Calculated properties

formula & symmetry & theory & result & expt. \\
\hline
SrLa3ZnNiO8 & Cm & r2SCANh & E_g (r2SCANh) 2.29 eV; offset of the lowest direct bandgap above the fundamental bandgap with the r2SCANh hybrid functional 0.00 eV & - \\
BaCoTeO₆ & #149 & r2SCANh & E_g (r2SCANh) 2.36 eV; offset of the lowest direct bandgap above the fundamental bandgap with the r2SCANh hybrid functional 0.00 eV & - \\
cubic perovskite strontium manganite & - & r2SCANh & E_g (r2SCANh) 1.65 eV; offset of the lowest direct bandgap above the fundamental bandgap with the r2SCANh hybrid functional 0.00 eV & SrMnO3 (4H hexagonal perovskite, P63/mmc): band gap = 2.5 eV (film, UV-Vis transmission) \\
monoclinic lanthanum nickel manganite & - & r2SCANh & E_g (r2SCANh) 2.47 eV; offset of the lowest direct bandgap above the fundamental bandgap with the r2SCANh hybrid functional 0.59 eV & band gap = 1.4 eV \\
Na₂NiAlO₄ & #2 & r2SCANh & E_g (r2SCANh) 1.63 eV; offset of the lowest direct bandgap above the fundamental bandgap with the r2SCANh hybrid functional 0.14 eV & - \\
CsFeTaTe4 & I-4 & r2SCANh & E_g (r2SCANh) 1.20 eV; offset of the lowest direct bandgap above the fundamental bandgap with the r2SCANh hybrid functional 0.03 eV & - \\
MnSnO3(OH) & Cc & r2SCANh & E_g (r2SCANh) 2.17 eV & - \\
LiMnGeF₇ & #143 & r2SCANh & E_g (r2SCANh) 3.89 eV; offset of the lowest direct bandgap above the fundamental bandgap with the r2SCANh hybrid functional 0.21 eV & - \\
MnRuBr₅ & #12 & r2SCANh & E_g (r2SCANh) 1.31 eV; offset of the lowest direct bandgap above the fundamental bandgap with the r2SCANh hybrid functional 0.07 eV & - \\
LiTi₂Cl₆ & #5 & r2SCANh & E_g (r2SCANh) 1.19 eV & - \\
La₂MnVO₆ & #12 & r2SCANh & E_g (r2SCANh) 1.32 eV; offset of the lowest direct bandgap above the fundamental bandgap with the r2SCANh hybrid functional 0.05 eV & - \\
2H-BaMnO3 & P63/mmc & r2SCANh & E_g (r2SCANh) 3.61 eV; offset of the lowest direct bandgap above the fundamental bandgap with the r2SCANh hybrid functional 0.00 eV & - \\
K₂Mn₂OS₂ & #139 & r2SCANh & E_g (r2SCANh) 2.57 eV; offset of the lowest direct bandgap above the fundamental bandgap with the r2SCANh hybrid functional 0.76 eV & - \\
monoclinic Li₂MnO₃ & - & r2SCANh & E_g (r2SCANh) 3.81 eV; offset of the lowest direct bandgap above the fundamental bandgap with the r2SCANh hybrid functional 0.06 eV & band gap = 2.17 eV (powder, diffuse reflectance) \\
NiTeO₃·H₂O & #31 & r2SCANh & E_g (r2SCANh) 3.99 eV; offset of the lowest direct bandgap above the fundamental bandgap with the r2SCANh hybrid functional 0.12 eV & - \\
FeNbBr₆ & #5 & r2SCANh & E_g (r2SCANh) 1.34 eV; offset of the lowest direct bandgap above the fundamental bandgap with the r2SCANh hybrid functional 0.08 eV & - \\